Computed values

Na2P2Th (P-3m1, #164), uniaxial strain ∥ [0001]: +3%
functional: PET-OMat-S+D3(BJ) (machine-learned potential)
average volume per atom: 24.1 Å³ per atom

Y6C2NO3 (C2/m)
functional: HSE
average volume per atom: 14.8 Å³ per atom

Cd3Hg2Te5 (I-4m2, #119)
functional: PET-OMAD-S (machine-learned potential)
average volume per atom: 34.4 Å³ per atom

BrSTb (P4/nmm, #129)
functional: GGA-PBEsol
average volume per atom: 22.6 Å³ per atom

BaBiIn (P3m1, #156)
functional: PET-MAD-S 1.6 (machine-learned potential)
average volume per atom: 37.6 Å³ per atom

Au2CrO2 (P-3m1, #164)
functional: r²SCAN
average volume per atom: 13.1 Å³ per atom

CdO6Zn5 (R32, #155)
functional: HSE
average volume per atom: 12.2 Å³ per atom

NaS2Y (R-3m, #166)
functional: r²SCAN
average volume per atom: 22.6 Å³ per atom
lab value: volume 22.49 Å³/atom (302 K, diffraction)